Simulation summary

crystal	space group	functional	result	experiment
sodalite-type Ca4Al6WO16	I-43m	r2SCAN0	volume 15.0 Å³ per atom	volume = 14.85 Å³/atom (diffraction)
CaZn2	Imma	BEEF-vdW	elastic constant C33 60.4 GPa; elastic constant C44 20.8 GPa; elastic constant C66 15.3 GPa	-